Compound	Symmetry	Case	expt.	Method	Remark	Result
SnSi₅	P3m1	at the lattice parameters of GeSi₅	-	PET-MAD-S 1.6 (machine-learned potential)	-	shear modulus (Hill average) 44.73 GPa; Young's modulus (Hill average) 118.0 GPa; elastic constant C11 172.5 GPa; elastic constant C12 78.32 GPa; elastic constant C13 69.25 GPa; elastic constant C33 202.2 GPa
ordered BeTe₀.₂₅Se₀.₇₅	P4̄3m	-	-	GGA-PBE	-	energy of formation -0.66 eV per atom
Ag2Cu7Sn2Bi	P3m1	-	-	r²SCAN	-	density of states within about 0.4 eV of the Fermi level 0.227 states/eV per atom
InGaO₃	R32	ε_biax = -2.25% in the (0001) plane	unstrained InGaO3 (P63/mmc): volume 11.42 Å³/atom (diffraction)	GGA-PBE	-	volume 11.4 Å³ per atom
Si₃Ge₂Sn	P3m1	ε_biax = +1.2% in the (0001) plane	-	PET-OMat-S (machine-learned potential)	-	energy relative to the unstrained cell 3.092 meV/atom; mean in-plane stress, positive in tension 1.690 GPa
TaV₂N₃	P6̄m2	-	-	GGA-PBEsol	-	energy of formation -1.33 eV per atom
ordered GaSe₀.₂₅S₀.₇₅	P3m1	ε_biax = +1.5% in the (0001) plane	-	PBEsol+D3	-	volume 22.1 Å³ per atom
ZnPb₂SiO₅	P3m1	-	-	rev-vdW-DF2	-	density 7.515 g/cm³; mean distance to the nearest neighbour 2.069 Å; lattice constant a 3.162 Å; lattice constant c 15.01 Å; mean distance from the Si site to its 6 nearest neighbours 1.991 Å
MoSSe	P-6m2	-	-	PBE+D3(BJ)	-	volume 18.4 Å³ per atom
Mg₂SrSn₂S₅	I4/mmm	-	-	GGA-PBE	-	density 3.825 g/cm³; mean distance to the nearest neighbour 2.641 Å; lattice constant a 4.069 Å; lattice constant c 28.00 Å; mean distance from the Sr site to its 6 nearest neighbours 2.965 Å
SrCoGe	P2₁2₁2₁	-	-	GGA-PBE	-	largest spin moment on one atom 0.560 μB
orthorhombic tridymite (silica)	C222₁	under uniaxial strain of -1.2% in the [100] direction	unstrained SiO2 (phase not stated): band gap 9.0 eV (indirect)	HSE06@PBE	-	theoretical band gap 7.37 eV
LiBiTiSnO₆	R3	under uniaxial strain of +2.25% in the [112̄0] direction	-	HSEsol	-	theoretical smallest direct gap 3.725 eV
pyrochlore yttrium pyrogermanate	-	-	-	HSE06@PBE	-	theoretical smallest direct gap 5.184 eV
FeAgSi₂	Pmn2₁	at p = 6 GPa	-	GGA-PBE	-	density of states within about 0.2 eV of the Fermi level 0.201 states/eV per atom; spin polarisation near the Fermi level 79.53 %; largest spin moment on one atom 1.057 μB
Ca2HfZrO6	P4/mmm	-	-	revPBE	doubtful	hole mass (harmonic mean over directions) 1.308 m_e
B₂NP	Pmm2	-	-	LDA	doubtful: it includes the strain energy of another functional's geometry	energy of formation -0.35 eV per atom
ordered Sr₀.₅Ca₀.₅Ag₂O₂	C2	-	-	GGA-PBE	-	energy of formation -1.17 eV per atom
TiSiO₄ (titanium orthosilicate)	Cmmm	-	-	rSCAN	doubtful: it includes the strain energy of another functional's geometry	energy of formation -3.00 eV per atom
Al4AsPSb2	Pm	at 3 GPa	-	GGA-PBE	-	theoretical smallest direct gap 0.668 eV
ilmenite-type manganese metagermanate	-	-	MnGeO3 (Pbca): volume 12.07 Å³/atom (diffraction)	rigid-ion Morse (force field)	-	volume 10.5 Å³ per atom
PtRuGeSi	P4mm	-	-	PET-OMat-S (machine-learned potential)	-	volume 14.8 Å³ per atom
Sb (antimony)	Pm3̄m	-	-	PBE+SOC	-	density of states within about 0.2 eV of the Fermi level 0.499 states/eV per atom; mean Fermi velocity 15.24 10⁵ m/s
MgGeO₂	P4/nmm	-	-	vdW-DF-cx	doubtful	hole mass (harmonic mean over directions) 1.588 m_e